Simulation summary

antifluorite K2O by PBE+D3 -> cell volume per atom 21.5 A^3/atom; vs experiment: volume = 22.22 Å³/atom (diffraction)
spinel CuV2S4 by RPBE -> spin magnetic moment of Cu 0.11 Bohr magnetons, spin magnetic moment of V 1.45 Bohr magnetons
monoclinic WO3 (P21/c) by rVV10 (remark: it relaxed far from the starting structure) -> enthalpy of formation -2.33 eV/atom; vs experiment: formation enthalpy = -847.9 kJ/mol, or -2.197 eV/atom (298 K)
perovskite MgNi3C by AM05 -> longitudinal sound speed 6.49 km/s, transverse sound velocity 3.10 km/s, ΘD 459 K; vs experiment: Debye temperature = 284 K (calorimetric, T³ term of the low-temperature heat capacity)